According to PBEsol+DMFT, Mn8CN (space group Fm-3m) has a computed band gap of 0.00 eV.

According to MACE-MPA-0 (machine-learned potential), lead niobate (PbNb2O6) (space group C2/m) (remark: without LO-TO splitting) has a top optical phonon of 795 cm⁻¹.

Experimentally, Cl (Cmce) has a volume of 28.86 Å³/atom (113 K, diffraction). According to r2SCAN+D3(BJ), elemental chlorine (Cl) (space group Cmce) has a volume of 26.4 Å³ per atom.

At the PET-OMAD-S (machine-learned potential) level, PbCdSn2Se4 (space group P2/m) (biaxial ε_∥ = +1.6%, (001) plane) shows an energy relative to the unstrained cell of 2.281 meV/atom and a mean in-plane stress, positive in tension of 0.904 GPa.

At the r2SCAN level, ZnSiAsP (space group I212121) shows an energy of formation of -0.33 eV per atom.

In the lab, InSe (γ) shows a band gap of 1.25 eV (direct, bulk). At the DSH level, indium(II) selenide (InSe) (space group C2/m) shows a computed band gap of 2.07 eV.

According to HSE06, Ta2Ru3Al (space group Cmmm) has a computed band gap of 0.00 eV.

According to TM, ScHfRh2 (space group Fm-3m) has a density of states within about 0.4 eV of the Fermi level of 0.711 states/eV per atom.

According to HSE06, MnGaGe (space group Fmmm) (remark: doubtful) has a volume of 17.3 Å³ per atom.

At the r2SCAN+SOC level, Sc3C2 (space group R-3c) shows a volume of 15.2 Å³ per atom.

At the r2SCAN level, Hf2ZrIr6Pt3 (space group C2/m) (biaxial ε_∥ = -1.5%, (001) plane) shows a volume of 15.2 Å³ per atom.

According to PET-MAD-S 1.6 (machine-learned potential), magnesium tin nitride (MgSnN2) (space group I-42d) (uniaxial ε_[100] = +2%, ε_⊥ = 0) has an energy relative to the unstrained cell of 3.151 meV/atom and a uniaxial stress, positive in tension of 3.535 GPa.

At the GW (G₀W₀@r2SCAN) level, Rb2TeBr6 (space group I4/m) shows a computed smallest direct gap of 3.944 eV.

According to HSE06, SrIrIn2 (space group Cmcm) has a density of states within about 0.4 eV of the Fermi level of 0.424 states/eV per atom.

According to PBEsol, C16 Zr2Ni (remark: without LO-TO splitting) has a top optical phonon of 226 cm⁻¹.

Experimentally, InSbSe3 (Pnma) has a band gap of 0.92 eV (optical measurement). At the rev-vdW-DF2 level, InSbSe3 (space group Cmc21) shows a computed band gap of 0.24 eV.

According to PBEsol, Sr2GeS4 (space group P21/m) has a computed band gap of 2.18 eV.

According to r2SCAN, Ag4LaY (space group F-43m) has a density of 8.167 g/cm³, a mean distance to the nearest neighbour of 3.028 Å, a lattice constant a of 8.124 Å and a mean distance from the Ag site to its 6 nearest neighbours of 2.872 Å.

According to PBEsol, W2CuPd3 (space group Pmm2) (remark: without LO-TO splitting) has a top optical phonon of 228 cm⁻¹.

At the AM05 level, MoNiAl2 (space group Fm-3m) shows a volume of 13.3 Å³ per atom.

At the r2SCAN level, InSbS4 (space group C2/m) (remark: without LO-TO splitting) shows a top optical phonon of 341 cm⁻¹.

According to r2SCAN, CdHg3Te4 (space group I-42m) (at a pressure of 2 GPa) has a lowest optical phonon at the zone centre (negative if imaginary) of 10.16 cm⁻¹.

At the HSE06 level, rubidium cadmium trichloride (RbCdCl3) (space group P63/mmc) (biaxial ε_∥ = +0.75%, (10-10) plane) shows a computed band gap of 4.89 eV.

At the r2SCAN level, Sc2InSe (space group R-3m) shows a lattice constant a of 3.688 Å, a lattice constant c of 22.82 Å, a density of 5.258 g/cm³ and a mean distance to the nearest neighbour of 2.776 Å.